DFT results

SevenNet-0 (machine-learned potential) predicts that Sc2ZnIn in Fm-3m (remark: without LO-TO splitting) has a highest Γ-point phonon frequency of 145 1/cm.
optB88-vdW gives trigonal Sr2CN2F2 in P-3m1, trigonal (+1% [1-100] uniaxial strain) a strain energy E_s of 0.372 meV/atom and a uniaxial stress (tension positive) of 0.720 GPa.
rev-vdW-DF2 gives rhombohedral rhenium boride (ReB2) in R-3m, rhombohedral an average DOS within approximately ±0.2 eV of the Fermi level of 0.291 states/eV per atom.
optB88-vdW gives CoSn2 in I4/mcm an average DOS within approximately ±0.2 eV of the Fermi level of 0.517 states/eV per atom.
DFT (PBEsol) predicts that monoclinic lanthanum lutetium bismuth oxide (La3Lu3Bi2O6) in Cm, monoclinic has a highest Γ-point phonon frequency of the simulation cell of 497.2 1/cm and an enthalpy of mixing ΔH_mix from the C2/m end members La3BiO3 and Lu3BiO3 of 32.26 meV/atom.
r2SCAN+D3(BJ) gives monoclinic strontium scandium oxide (Sr2Sc2O5) in C2/m, monoclinic a harmonic mean of the directional hole effective masses of 1.458 mₑ.
BEEF-vdW gives orthorhombic Fe2RuIrSr2Ge4 in C222, orthorhombic a net spin moment of 0.3 μB/atom.
DFT (PBEsol) predicts that EuOH in R-3m (-3% biaxial strain in the (0001) plane) has a (0001) out-of-plane strain of 2.169 %.
rVV10 gives triclinic AsP7 in P1, triclinic an average volume per atom of 21 A^3/atom.
DFT (PBEsol) gives orthorhombic ordered AlP0.4Sb0.6 in Imm2, orthorhombic (remark: doubtful) a static relative permittivity of 13.
DFT (PBEsol) predicts that orthorhombic magnesium cadmium zinc telluride (MgCd2Zn3Te6) in Pmm2, orthorhombic (remark: doubtful) has a mean electronic dielectric constant ε_∞ of 8.354, an average κ_L at 300 K of 4.714 W/m-K, an average lattice thermal conductivity of the isotopically pure crystal at 300 K of 4.813 W/m-K and an orientationally averaged refractive index in the long-wavelength limit of 2.890.
CAM-B3LYP predicts that Ga2GeTe in I-42d (+3% biaxial strain in the (001) plane, other dimensions held) has a theoretical minimum vertical band gap of 2.582 eV, a strain energy E_s of 17.64 meV/atom and a mean biaxial stress (tension positive) of 3.296 GPa.
PET-MAD-S 1.6 (machine-learned potential) gives Pb3CdTe4 in P4/mmm a compression modulus of 40 GPa.
DFT (PBEsol) predicts that rhombohedral Ca2Sr6N4Se in R3m, rhombohedral (biaxially strained by +1.6% in the (0001) plane) has an average volume per atom of 26 A^3/atom.
DFT (LDA) predicts that orthorhombic ordered In0.25Ga0.75P in Pmm2, orthorhombic (remark: doubtful: it includes the strain energy of another functional's geometry) has a formation energy of -0.3 eV/atom.
DFT (r2SCAN) gives monoclinic GaAuSe2O8 in C2/m, monoclinic a mass density of 5.035 g/cc, a mean nearest-neighbour (NN) spacing of 1.704 Å, a cell length a of 8.504 Å, a lattice parameter b of 5.375 Å, a cell parameter along the c axis of 8.100 Å and a conventional unit cell angle β of 100.1 deg.
DFT (PBEsol) gives TaRuCoPt in P2/m an average volume per atom of 14 A^3/atom.
hybrid DFT (HSE06) gives monoclinic SnHgAg2STe3 in Cm, monoclinic an effective mass of electrons of 0.07 mₑ.
PBEsol+D3(BJ)+SOC gives cubic francium cadmium chloride (FrCdCl3) in Pm-3m, cubic a wavenumber of the lowest-lying optical phonon at the Brillouin zone centre (negative if imaginary) of 45.76 1/cm.
optB86b-vdW gives rhombohedral cadmium gallium telluride (CdGa2Te4) in R-3m, rhombohedral (remark: doubtful: it includes the strain energy of another functional's geometry) a formation energy of -0.2 eV/atom.
hybrid DFT (HSE06) gives tetragonal gallium aluminum arsenide (GaAl2As3) in I-4m2, tetragonal a theoretical bandgap energy of 2.1 eV.
hybrid DFT (HSE06) gives trigonal intermetallic Ti3TaSn2 in P-3m1, trigonal a theoretical bandgap energy of 0.0 eV.
DFT (PBEsol) predicts that trigonal scandium silver telluride (ScAgTe2) in P-3m1, trigonal has a G_H of 22.78 GPa, an aggregate Young's modulus Y (VRH) of 60.93 GPa, an elastic constant C11 of 90.15 GPa, an elastic constant C12 of 45.04 GPa, an elastic constant C13 of 49.24 GPa and an elastic constant C33 of 95.82 GPa.
HSE12+SOC gives Bi4O7 in P-1 a theoretical bandgap energy of 2.5 eV. Measurements on it find a band gap of 1.82 eV (powder, UV-vis diffuse reflectance).
DFT (LDA) predicts that cubic intermetallic SrYAl4 in F-43m, cubic (+1% (110) biaxial strain, out-of-plane dimension fixed) has an average DOS within approximately ±0.2 eV of the Fermi level of 0.571 states/eV per atom, a strain energy E_s of 2.303 meV/atom and a mean biaxial stress (tension positive) of 1.673 GPa.
vdW-DF2 gives Y3GaN in Pm-3m a theoretical bandgap energy of 0.0 eV.
DFT (LDA) gives tetragonal Al3P2N in I-4m2, tetragonal a θ_D from the mean sound velocity of 614.6 K.
hybrid DFT (HSE06) predicts that monoclinic Nb3TaBC3 in Cm, monoclinic has a formation energy of -0.3 eV/atom.
DFT (PBEsol) predicts that AuCdCuZn in F-43m (remark: without LO-TO splitting) has a highest Γ-point phonon frequency of 167 1/cm.
rev-vdW-DF2+U gives rhombohedral vanadium iron fluoride (VFeF6) in R-3, rhombohedral (biaxially strained by +2% in the (0001) plane) a theoretical bandgap energy of 0.0 eV.
MACE-MPA-0 (machine-learned potential) predicts that cubic intermetallic Ti3Cu in Pm-3n, cubic has a compression modulus of 114 GPa.
TASK predicts that tetragonal In2CS in P-4m2, tetragonal has a harmonic mean of the directional hole effective masses of 0.315 mₑ.